Simulation summary

When hexagonal ordered Hf0.5Zr0.5 in P-6m2 (+2% biaxial strain in (0001), no Poisson relaxation) is calculated with DFT-PBEsol (remark: without LO-TO splitting), the ω_max(Γ) is 125 cm^-1.
When tetragonal GeSc2Se2Te2 in I-4m2 ((001) plane strained biaxially by +2%) is calculated with mBJ, the harmonic average of the effective mass of holes over crystal directions is 0.279 m_0.
When InN is calculated with optB88-vdW, the bulk modulus B0 is 124 GPa. In experiments on it, the bulk modulus is 139 GPa (wurtzite, from measured elastic constants).
We ran DFT (LDA) on graphite (C) in P63/mmc and found that its average volume per atom is 8.6 Å3/atom. In the lab, it shows a volume of 8.82 Å³/atom (diffraction).
When Sn8SSe4Te3 in Pm (on the lattice of Ge8SSe4Te3) is calculated with DFT-HSE06, the calculated energy band gap is 0.00 eV.
We ran DFT-PBE on NaLiC2 in Imm2 (+1% biaxial strain in the (010) plane) and found that its average volume per atom is 15.6 Å3/atom.
When cubic CoFePb2O6 in Fm-3m (P = 12 GPa) is calculated with DFT (LDA), the density of states within about 0.2 eV of the Fermi energy is 0.624 states/eV per atom, the spin polarization around the Fermi energy is -13.35 % and the maximum site-projected spin moment is 2.232 μ_B.
We ran SevenNet-l3i5 (machine-learned potential) on MgCdTi2O6 in R3 (+2.4% uniaxial strain along [1-100]) and found that its average volume per atom is 11.4 Å3/atom.